Calculated properties

When the (013) surface of RhIrPt (Pmmn) is calculated with r²SCAN (remark: on (013), O next to Rh, H to Pt), the ΔE‡_diss(H<sub>2</sub>O*, r²SCAN) is 0.89 eV, the dissociative adsorption barrier of gas-phase H<sub>2</sub>O (r2SCAN) is 0.28 eV, the DFT-r2SCAN energy of side-by-side H<sub>2</sub>O dissociation products is -0.47 eV and the r2SCAN saddle-point energy for H<sub>2</sub>O dissociation is 0.28 eV. When Y2Cu2O2(OH)SeS (R3m) is calculated with r2SCAN+D4, the formation energy is -2.10 eV atom⁻¹. We ran r²SCAN on Si<sub>4</sub>Te<sub>5</sub>Se<sub>3</sub> (P2<sub>1</sub>/c) and found that its bulk modulus is 8 GPa. We ran r²SCAN on Sc6Pd7Al16 (Fm-3m) (remark: the magnetic order is undecided) and found that its maximum local magnetic moment is 0.28 μ_B, its magnetization is 0.08 T, its absolute DOS spin polarization at E<sub>F</sub> is 12 % and its lowest energy among non-FM spin configurations, referenced to FM is 0.0 meV per magnetic atom. We ran r²SCAN on LaCu4Ga (Cmmm) and found that its bulk modulus is 106 GPa. When Co4IrPt4 (Cmmm) is calculated with r²SCAN, the V/N is 13.5 Å^3/atom. We ran HSE06 on GaCsTe<sub>2</sub> (C2/c) and found that its calculated smallest direct band-gap energy E<sub>g</sub>,dir is 2.37 eV and its calculated fundamental gap including spin–orbit effects is 1.95 eV. When YCsTe<sub>2</sub> (R-3m) is calculated with r²SCAN, the V/N is 39.8 Å^3/atom. We ran r²SCAN on TaTlO<sub>3</sub> (Pm-3m) and found that its bulk modulus is 209 GPa. We ran HSE06+D3 on indium monoiodide (InI) (Cmcm) and found that its V/N is 34.5 Å^3/atom. In the lab, InI (Cmcm) shows a volume of 37.20 Å³/atom (diffraction). We ran r²SCAN on a (11-22) slab of Ti<sub>3</sub>O (P6<sub>2</sub>22) and found that its workfunction is 3.41 eV. We ran r²SCAN on GaFe<sub>2</sub> (I4/mmm) and found that its maximum local magnetic moment is 2.67 μ_B, its magnetization is 1.57 T, its absolute DOS spin polarization at E<sub>F</sub> is 2 % and its lowest energy among non-FM spin configurations, referenced to FM is 75 meV per magnetic atom. When interstitial H in Al<sub>3</sub>Ni<sub>4</sub>Sc<sub>2</sub> (Cmce) is calculated with r²SCAN, the difference in total cell magnetic moment (with minus without one interstitial H atom) is 0.00 μ_B. When hafnium dioxide (HfO<sub>2</sub>) (Pbca) is calculated with r²SCAN, the G-modulus is 105 GPa and the Young's modulus of elasticity is 270 GPa. In experiments on HfO2 (P21/c), the shear modulus is 109.2 GPa (powder, sonic resonance at room temperature). In experiments on HfO2 (monoclinic, P21/c), the Young's modulus is 240 GPa (298 K). When Sc<sub>20</sub>KSe<sub>30</sub> (P2/m) is calculated with r²SCAN, the area fraction of the dominant facet family in the Wulff shape is 79 %, the flatness of the Wulff construction is 7.19, the elongation ratio of the Wulff shape is 1.11 and the formation energy ΔE<sub>f</sub> for a 5 nm crystallite is -1.867 eV atom⁻¹. We ran HSE06 on TiCrNaO<sub>4</sub> (P2<sub>1</sub>/c) and found that its calculated smallest direct band-gap energy E<sub>g</sub>,dir is 3.58 eV. We ran r²SCAN on a (14-50) slab of Ni<sub>4</sub>La<sub>3</sub> (R-3) (treated as non-magnetic) and found that its surface energy per unit area is 0.78 J m⁻². We ran r2SCAN+rVV10 on a (11-22) slab of InYP<sub>2</sub> (P3m1) and found that its surface energy per unit area is 0.98 J m⁻². When tantalum monosulfide (TaS) (P2<sub>1</sub>/m) is calculated with r2SCAN+rVV10, the magnetization M is 0.00 μ_B/atom. When HfIn<sub>4</sub>Lu<sub>15</sub>N<sub>20</sub>H (R3m) is calculated with r²SCAN, the calculated density is 11.22 g/cc, the cohesive energy per atom is 5.92 eV atom⁻¹ and the density of states at the Fermi energy is 0.072 per eV per atom. When germanium (Ge) (P2/m) is calculated with r2SCAN+rVV10, the V/N is 22.7 Å^3/atom. When Ge (Fd-3m) is measured, the volume is 22.64 Å³/atom (298 K, diffraction). We ran r²SCAN on Ni2ZnSi3 (R3m) and found that its formation energy is -0.33 eV atom⁻¹. When indium(I) fluoride (InF) (Cmcm) is calculated with optB86b-vdW, the magnetization M is 0.00 μ_B/atom. When Pt<sub>8</sub>Sr<sub>2</sub>As (Amm2) is calculated with r²SCAN, the bulk modulus is 155 GPa.